Simulation summary

We ran r²SCAN on MnFe3N4 in Amm2 and found that its calculated density is 6.174 g/cm³ and its mean NN distance is 1.813 angstrom.
When Sc3SbTe2 in C2/m, #12 (ordered, space group C2/m) is calculated with r²SCAN, the calculated density is 5.519 g/cm³, the mean NN distance is 2.906 angstrom, the a-axis lattice constant is 7.214 angstrom, the lattice parameter b is 12.50 angstrom, the lattice parameter c is 7.241 angstrom and the interaxial angle β in the conventional cell is 109.4 °.
We ran GGA-PBEsol on perovskite-type Mn4C in Pm-3m (+2.4% uniaxial strain along [001]) (remark: doubtful) and found that its calculated density is 7.335 g/cm³, its mean NN distance is 2.019 angstrom, its distance from carbon to the closest atom in its first coordination shell is 1.855 angstrom, its distance from C to its farthest first-shell neighbor is 1.905 angstrom and its average transverse strain is -0.264 %.
When IrNiFe2Ge8 in Immm, #71 is calculated with GGA-PBEsol, the calculated density is 7.547 g/cm³, the mean NN distance is 2.304 angstrom, the a-axis lattice constant is 6.185 angstrom, the lattice parameter b is 8.189 angstrom, the lattice parameter c is 8.199 angstrom and the average Ir-site bond length (6 nearest neighbors) is 2.416 angstrom.
We ran GGA-PBEsol on MnSc2Mg2 in I4/mmm, #139 and found that its calculated density is 3.243 g/cm³, its mean NN distance is 2.861 angstrom, its a-axis lattice constant is 3.165 angstrom, its lattice parameter c is 19.77 angstrom and its average Mn-site bond length (8 nearest neighbors) is 2.691 angstrom.
As measured, KHS (trigonal, R-3m) has a density of 1.7 g/cm³. When KHS in Pmm2 is calculated with r2SCAN+D3(BJ), the calculated density is 1.967 g/cm³, the mean NN distance is 1.876 angstrom, the a-axis lattice constant is 4.083 angstrom, the lattice parameter b is 4.088 angstrom, the lattice parameter c is 3.649 angstrom and the average K-site bond length (2 nearest neighbors) is 2.945 angstrom.
We ran r²SCAN on CaHfSe3 in Amm2 and found that its calculated density is 5.304 g/cm³, its mean NN distance is 2.632 angstrom, its a-axis lattice constant is 5.158 angstrom, its lattice parameter b is 7.244 angstrom, its lattice parameter c is 7.634 angstrom and its average Ca-site bond length (12 nearest neighbors) is 3.679 angstrom.
We ran HSE06 on Zn4SeSTe2 in Aem2, #39 and found that its calculated density is 5.212 g/cm³, its mean NN distance is 2.452 angstrom, its a-axis lattice constant is 8.286 angstrom, its lattice parameter b is 8.281 angstrom and its lattice parameter c is 11.66 angstrom.
We ran r²SCAN on CdZn4Se5 in I4/mmm and found that its calculated density is 6.456 g/cm³, its mean NN distance is 2.626 angstrom, its a-axis lattice constant is 3.833 angstrom, its lattice parameter c is 26.91 angstrom and its average Cd-site bond length (6 nearest neighbors) is 2.751 angstrom.
When Nb6C5As in P-31m is calculated with r²SCAN, the calculated density is 7.782 g/cm³, the mean NN distance is 2.257 angstrom, the a-axis lattice constant is 5.565 angstrom, the lattice parameter c is 5.509 angstrom and the average As-site bond length (6 nearest neighbors) is 2.489 angstrom.
We ran HSE06 on Sc2MgO4 in Cmce, #64 and found that its calculated density is 3.676 g/cm³, its mean NN distance is 1.980 angstrom, its a-axis lattice constant is 5.500 angstrom, its lattice parameter b is 11.06 angstrom, its lattice parameter c is 5.292 angstrom and its average Sc-site bond length (4 nearest neighbors) is 2.028 angstrom.
We ran GGA-PBEsol on CuNpAsO in P4/nmm, #129 and found that its calculated density is 10.91 g/cm³, its mean NN distance is 2.353 angstrom, its a-axis lattice constant is 3.804 angstrom, its lattice parameter c is 8.232 angstrom and its average As-site bond length (4 nearest neighbors) is 2.427 angstrom.
We ran r²SCAN on LaPt2GeSb in P4/nmm and found that its calculated density is 11.40 g/cm³, its mean NN distance is 2.735 angstrom, its a-axis lattice constant is 4.534 angstrom, its lattice parameter c is 10.25 angstrom and its average Pt-site bond length (first coordination sphere) is 2.596 angstrom.
When BiIn3Cu4 in Cm, #8 is calculated with r²SCAN, the calculated density is 8.762 g/cm³ and the mean NN distance is 2.601 angstrom.
In experiments on In2Co (CuMg2 type, Fddd), the density is 8.68 g/cm³. When In2Co in Fm-3m, #225 is calculated with r²SCAN (remark: doubtful: a missing or small moment may come from starting with too little spin, or none), the calculated density is 8.260 g/cm³, the mean NN distance is 2.661 angstrom, the a-axis lattice constant is 6.145 angstrom and the average Co-site bond length (8 nearest neighbors) is 2.661 angstrom.
We ran GGA-PBEsol on CuCoBa4Si6 in Fmm2, #42 and found that its calculated density is 4.836 g/cm³, its mean NN distance is 2.676 angstrom, its a-axis lattice constant is 8.210 angstrom, its lattice parameter b is 9.893 angstrom, its lattice parameter c is 14.21 angstrom and its average Co-site bond length (3 nearest neighbors) is 2.272 angstrom.
We ran GGA-PBEsol on ZnCdSeTe in R3m, #160 and found that its calculated density is 5.679 g/cm³, its mean NN distance is 2.588 angstrom, its a-axis lattice constant is 4.274 angstrom and its average Cd-site bond length (4 nearest neighbors) is 2.713 angstrom.
We ran r2SCAN+rVV10 on HgZnS2 in P2_1/m, #11 and found that its calculated density is 5.906 g/cm³, its mean NN distance is 2.327 angstrom, its a-axis lattice constant is 6.066 angstrom, its lattice parameter b is 3.888 angstrom, its lattice parameter c is 7.872 angstrom and its interaxial angle β in the conventional cell is 90.94 °.
When SrCu2PbSb2 in P-3m1 is calculated with r²SCAN, the calculated density is 7.231 g/cm³, the mean NN distance is 2.843 angstrom, the a-axis lattice constant is 4.475 angstrom, the lattice parameter c is 8.813 angstrom and the average Pb-site bond length (12 nearest neighbors) is 3.354 angstrom.
When Zn2Sc2S2Se3 in P-3m1 is calculated with rev-vdW-DF2, the calculated density is 4.093 g/cm³, the mean NN distance is 2.497 angstrom, the a-axis lattice constant is 3.915 angstrom, the lattice parameter c is 15.95 angstrom and the average Sc-site bond length (4 nearest neighbors) is 2.521 angstrom.
As measured, Hf2InC (P63/mmc) has a density of 11.57 g/cm³ (theoretical density from lattice parameters) and a = 3.308 Å (powder, X-ray diffraction). We ran r²SCAN on hafnium indium carbide MAX phase in P6_3/mmc, #194 and found that its calculated density is 11.46 g/cm³, its mean NN distance is 2.481 angstrom, its a-axis lattice constant is 3.310 angstrom, its lattice parameter c is 14.78 angstrom and its average In-site bond length (12 nearest neighbors) is 3.221 angstrom.
When MgPtGa in P-62m is calculated with r²SCAN, the calculated density is 9.531 g/cm³, the mean NN distance is 2.631 angstrom, the a-axis lattice constant is 6.866 angstrom, the lattice parameter c is 3.702 angstrom and the closest interatomic contact involving platinum is 2.563 angstrom.
When Hg3SnS4 in Amm2, #38 is calculated with GGA-PBEsol, the calculated density is 6.497 g/cm³, the mean NN distance is 2.577 angstrom, the a-axis lattice constant is 4.203 angstrom, the lattice parameter b is 8.792 angstrom and the lattice parameter c is 11.74 angstrom.
When Cu2TeSe6 in P-31m, #162 is calculated with GGA-PBEsol, the calculated density is 6.701 g/cm³, the mean NN distance is 2.554 angstrom, the a-axis lattice constant is 6.604 angstrom, the lattice parameter c is 4.779 angstrom and the average Cu-site bond length (6 nearest neighbors) is 2.523 angstrom.
We ran r²SCAN on Zr5WZn2 in I4/mmm and found that its calculated density is 8.196 g/cm³, its mean NN distance is 2.932 angstrom, its a-axis lattice constant is 4.884 angstrom, its lattice parameter c is 13.09 angstrom and its average Zr-site bond length (14 nearest neighbors) is 3.136 angstrom.
When Nb16VTi in C2/m, #12 is calculated with r²SCAN, the calculated density is 8.266 g/cm³, the mean NN distance is 2.811 angstrom, the a-axis lattice constant is 10.39 angstrom, the lattice parameter b is 9.858 angstrom, the lattice parameter c is 6.561 angstrom and the interaxial angle β in the conventional cell is 108.6 °.
We ran HSE06 on Fe2Ba2CuN3 in C2/c, #15 and found that its calculated density is 5.791 g/cm³, its mean NN distance is 2.119 angstrom, its a-axis lattice constant is 7.091 angstrom, its lattice parameter b is 11.80 angstrom, its lattice parameter c is 6.755 angstrom and its interaxial angle β in the conventional cell is 93.50 °.
We ran GGA-PBEsol on Pd2VZrSi4 in Pmmm, #47 and found that its calculated density is 6.822 g/cm³, its mean NN distance is 2.596 angstrom, its a-axis lattice constant is 4.141 angstrom, its lattice parameter b is 4.163 angstrom, its lattice parameter c is 6.598 angstrom and its average V-site bond length (7 nearest neighbors) is 2.545 angstrom.
We ran r²SCAN on BaNa6As in R-3m and found that its calculated density is 2.083 g/cm³, its mean NN distance is 3.195 angstrom, its a-axis lattice constant is 5.242 angstrom, its lattice parameter c is 35.20 angstrom and its average As-site bond length (8 nearest neighbors) is 3.094 angstrom.
We ran GGA-PBEsol on SrCdSSe in R3m and found that its calculated density is 5.292 g/cm³, its mean NN distance is 2.839 angstrom, its a-axis lattice constant is 4.150 angstrom, its lattice parameter c is 19.63 angstrom and its average Cd-site bond length (6 nearest neighbors) is 2.811 angstrom.
Experiment gives unstrained Ni3Al (Pm-3m) a density of 7.5 g/cm³. When γ′-trinickel aluminide in Pm-3m, #221 ((001) biaxial strain, ε = -2%) is calculated with GGA-PBEsol, the calculated density is 7.864 g/cm³, the mean NN distance is 2.439 angstrom, the distance from aluminum to the closest atom in its first coordination shell is 2.439 angstrom, the distance from Al to its farthest first-shell neighbor is 2.495 angstrom and the out-of-plane strain normal to (001) is 2.448 %.
When tin sesquiselenide in C2/c, #15 is calculated with GGA-PBEsol, the calculated density is 6.091 g/cm³, the mean NN distance is 2.611 angstrom, the a-axis lattice constant is 9.230 angstrom, the lattice parameter b is 7.204 angstrom, the lattice parameter c is 8.085 angstrom and the interaxial angle β in the conventional cell is 105.8 °.